Computed values

We ran GGA-PBEsol on B2 CoAl (Pm-3m) and found that its DOS near E_F (about ±0.4 eV) is 0.452 states/eV per atom.
When a neutral Al vacancy defect (VAl) (8-fold site) in IrCu₂Al₃ (Cmmm, no. 65) (24-atom cell) is calculated with GGA-PBEsol, the average outward movement of the atoms coordinating the defect site is -0.106 angstrom and the largest displacement of a host atom is 0.239 angstrom.
When tetragonal BaNi₂As₂ is calculated with GGA-PBE, the DOS near E_F (about ±0.2 eV) is 0.753 states/eV per atom.
We ran PET-OMat-S (machine-learned potential) on the (010) surface of Hf2ZrTi2N5 (Imm2) (4.4 Å film) and found that its surface energy γ is 1.15 J/m2.
When the (100) surface of CdZn4SSe4 (Imm2) (4.1 Å film) is calculated with PET-OMAD-S+D3(BJ) (machine-learned potential), the surface energy γ is 0.57 J/m2.
We ran PET-OMat-S (machine-learned potential) on neutral antisite Pt on the Ga sublattice (PtGa) in B20 PtGa (32-atom cell, Ga-rich) and found that its energy of formation is 2.53 eV.
We ran GGA-PBEsol on Co2PdPt3Ni2 (Amm2) and found that its calculated density is 15.00 g/cc, its average nearest-neighbor distance ⟨d_NN⟩ is 2.595 angstrom, its unit-cell edge length a is 2.665 angstrom, its b is 14.43 angstrom, its lattice parameter c is 5.335 angstrom and its average distance between Pt and its 12 nearest neighbours is 2.626 angstrom.
As measured, Au (Fm-3m) has a volume of 16.96 Å³/atom (diffraction). When bcc Au is calculated with EAM (force field), the mean atomic volume is 16.7 Å^3/atom.
When a neutral Cu interstitial in HfZrO4 (P-4m2) (24-atom cell) is calculated with HSEsol (remark: doubtful: the moment doesn't fit the electron count, so bands are partly filled on this k-mesh), the theoretical largest energy gap near the Fermi level is 4.108 eV, the theoretical highest occupied to lowest unoccupied eigenvalue gap is 0.000 eV, the M_tot per cell is 0.742 Bohr magnetons and the maximum spin magnetic moment on a single atom is 0.117 Bohr magnetons.
We ran HSE on a 2D form of InGaSe₂ (R3m, no. 160) (2 layers) and found that its theoretical bandgap is 1.82 eV.
When Co₂B(101) (I4/mcm, no. 140) (8.1 Å film) is calculated with GGA-PBE, the surface energy γ is 2.69 J/m2.
When a sheet of NbWS4 (Pm) (1 layer) is calculated with PBE+D3(BJ), the cleavage energy E_cl is 0.61 J/m2.
We ran r2SCAN+rVV10 on Pb₃Sn₃S₃TeSe₂ (Cm, no. 8) and found that its mean atomic volume is 27.5 Å^3/atom.
Measurements on BN (cubic, F-43m) find an electron affinity of -0.3 eV. When a sheet of BN (Fmm2) (4 layers) is calculated with HSE03, the CBM depth below vacuum is 1.60 eV.
When Si2N2O (Cmc21) is calculated with HSE, the theoretical largest energy gap near the Fermi level is 6.455 eV and the theoretical highest occupied to lowest unoccupied eigenvalue gap is 6.455 eV.
We ran r²SCAN on a neutral O vacancy defect (VO) in CsOs₂O₆ (I4₁/amd, no. 141) (36-atom cell) and found that its average outward movement of the atoms coordinating the defect site is 0.210 angstrom and its largest displacement of a host atom is 0.248 angstrom.
We ran PBE+D3(BJ) on a sheet of In2SeS (P-3m1) (2 layers) and found that its CBM depth below vacuum is 4.79 eV.
We ran r2SCAN+D3(BJ)-ATM on a Te-for-Sb substitution (TeSb) (site 1 of 3) in In₂AsSb (P3m1, no. 156) (1 in 9) (remark: doubtful: it includes the strain energy of another functional's geometry) and found that its substitution energy is -0.15 eV.
We ran GGA-PBEsol on the (010) surface of Si3Ge2Sn (Imm2) (6.0 Å film, hydrogen-capped) and found that its slab thickness between the outermost non-H nuclei is 4.120 angstrom and its minimum pair distance r_min (H atoms omitted) is 2.380 angstrom.
When HfTaNbC₃ (P3m1, no. 156) is calculated with r²SCAN, the unit-cell edge length a is 3.202 angstrom and the lattice parameter c is 7.821 angstrom.
We ran r²SCAN on SnSiGeO6 (P1) and found that its compression modulus is 33 GPa.
When Cs₂SnBrClI₄ (I4mm, no. 107) is calculated with PBEsol+SOC, the theoretical bandgap is 0.25 eV.
We ran GGA-PBEsol on Mg₂AuCd(110) (Fm3̄m, no. 225) (4.7 Å film) and found that its DOS near E_F (about ±0.2 eV) is 0.387 states/eV per atom.
We ran GGA-PBEsol on BaSr3F8 (Pm-3m) and found that its mean atomic volume is 16.8 Å^3/atom.